DFT results

HfTaNb2N4 in P4mm | rVV10 | calculated band gap 0.00 eV
Al5AsSb4 in R3m, +3% uniaxial deformation along [1-100] | HSE06 hybrid DFT | calculated smallest direct gap 0.901 eV | energy relative to the unstrained cell 6.940 meV/atom | uniaxial stress, positive in tension 2.653 GPa
NbRhCo4 in F-43m | DFT (PBEsol) | density of states within about 0.2 eV of the Fermi level 1.585 states/eV per atom | spin polarisation near the Fermi level -63.13 % | shear modulus (Hill average) 98.40 GPa | Young's modulus (Hill average) 259.8 GPa | elastic constant C11 366.6 GPa | elastic constant C12 177.4 GPa
NaTlSSe in I212121 | TASK | hole mass (harmonic mean over directions) 0.793 m_e
NbGa3 in I4/mmm, +1.6% uniaxial deformation along [001] | HSEsol | volume 15.5 Å³/atom [experimental value: unstrained NbGa3 (I4/mmm): volume 15.65 Å³/atom (293 K, diffraction)]
Zr2NbAuN in P4/mmm | DFT (PBEsol) | bulk modulus 190 GPa
CdSnPAs in I212121, under biaxial strain of +1% in the (100) plane | HSE06 hybrid DFT | calculated smallest direct gap 0.674 eV | energy relative to the unstrained cell 1.257 meV/atom | mean in-plane stress, positive in tension 0.805 GPa
HfTi3C4 in Pm-3m | OFR2 | density of states within about 0.2 eV of the Fermi level 0.140 states/eV per atom
MgPbSn2S3Se in Pm | DFT (PBEsol) (remark: without LO-TO splitting) | highest zone-center phonon 239 cm-1
Zn3Ag in P-6m2 | DFT (PBEsol) (remark: doubtful) | density of states within about 0.2 eV of the Fermi level 0.208 states/eV per atom | mean Fermi velocity 11.92 10⁵ m/s
Zn8S7Se in P3m1 | DFT (PBEsol) | formation energy -0.80 eV/atom
NaTaAs2 in I-42d | DFT (PBEsol) | lowest optical phonon at the zone centre (negative if imaginary) 30.19 cm⁻¹
Cd2Pb3S3Se2 in Imm2 | r2SCAN meta-GGA | volume 32.7 Å³/atom
AlBP2 in P3m1 | SCAN0 | calculated smallest direct gap 3.041 eV
CsY2TlSe4 in P-6m2, +1% uniaxial deformation along [0001] | HSE06 hybrid DFT | calculated band gap 2.38 eV
Cd2Si2PAs3 in C2 | r2SCAN meta-GGA | volume 23.2 Å³/atom
Mg4SSeTe2 in P3m1 | HSE12 | calculated band gap 2.87 eV
Sr5CaO6 in C2/m | r2SCAN meta-GGA | formation energy -3.00 eV/atom
ScRuGa in Imma | optB88-vdW (remark: doubtful: it includes the strain energy of another functional's geometry) | formation energy -0.57 eV/atom
HfV2Ga4 in I4/mmm | rSCAN (remark: doubtful: it includes the strain energy of another functional's geometry) | formation energy -0.42 eV/atom
LaRhP in I41md, -2.4% uniaxial deformation along [110] | MACE-MPA-0 (machine-learned potential) | energy relative to the unstrained cell 3.569 meV/atom | uniaxial stress, positive in tension -2.357 GPa
Hf3Ga5 in Pmmm | DFT (PBEsol) | lowest optical phonon at the zone centre (negative if imaginary) 85.51 cm⁻¹
MgZrCo in Cmcm | HSE06 hybrid DFT | calculated band gap 0.00 eV
Cs2TeCl2Br4 in I4/mmm | r2SCAN meta-GGA | volume 36.0 Å³/atom
β-molybdenum digermanide, -3.6% strain along [100], no Poisson relaxation | DFT (PBEsol) (remark: without LO-TO splitting) | highest zone-center phonon 272 cm-1
MgPt2Cd in I4/mmm | HSE06 hybrid DFT | bulk modulus 144 GPa
PbFCl-type lanthanum fluorosulfide | r2SCAN meta-GGA | lattice constant a 4.049 Å | lattice constant c 6.965 Å | density 5.524 g/cm³ | mean distance to the nearest neighbour 2.700 Å [experimental value: a = 4.04 Å (PbFCl type, X-ray powder diffraction), density 5.54 g/cm³ (tetragonal PbFCl type, X-ray density)]
Sn2AlTaO6 in R-3 | MACE-MPA-0 (machine-learned potential) | formation energy -2.29 eV/atom
VNi in P21/m, +1.6% uniaxial strain along [010] | SevenNet-l3i5 (machine-learned potential) (remark: without LO-TO splitting) | highest zone-center phonon 269 cm-1
MgCdZnMoO6 in R3 | r2SCAN meta-GGA (remark: doubtful) | electron effective mass 1.59 m_e
CsKPdI3Cl in Pm | HSE06 hybrid DFT | volume 44.1 Å³/atom
KAgZn3O4 in Cm, under biaxial strain of +1.6% in the (010) plane | HSE06 hybrid DFT (remark: without LO-TO splitting) | highest zone-center phonon 585 cm-1